DFT results

Crystal; Space group; Method; V/N [Å^3/atom]; lab value
vacancy-ordered double perovskite rubidium hexaiodoplatinate; -; HSEsol; 39.0; volume = 39.20 Å³/atom (diffraction)
gadolinium phosphide; Fm-3m, No. 225; GGA-PBE; 23.6; -
CuTiZrAs; P4/nmm, No. 129; r²SCAN; 17.0; -
LaGd2FeC; Pnma; GGA-PBE; 22.3; -